Simulation summary

We ran CAM-B3LYP on indium(III) telluride in Imm2 (structure from r2SCAN with the rVV10 vdW correction) and found that its calculated energy gap is 3.3 eV. When In2Te3 (sphalerite, high-temperature, F-43m) is measured, the band gap is 1.0 eV (298 K, approximate).
We ran LC-ωPBE on Gd(NO$_3$)(OH)$_2$ in P2$_1$ (structure from r2SCAN with the rVV10 vdW correction) and found that its calculated energy gap is 11.4 eV.
When tetragonal sodium thiophosphate is calculated with DFT (PBE), the atomic volume is 22 A^3/atom. In the lab, Na3PS4 (P-421c) shows a volume of 21.44 Å³/atom (300 K, diffraction).
When uranium disilicide in I4$_1$/amd is calculated with hybrid DFT (HSE06), the a-axis lattice constant is 3.933 Å and the unit cell dimension c is 14.657 Å. Experimentally, it has a = 3.922, c = 14.154 Å.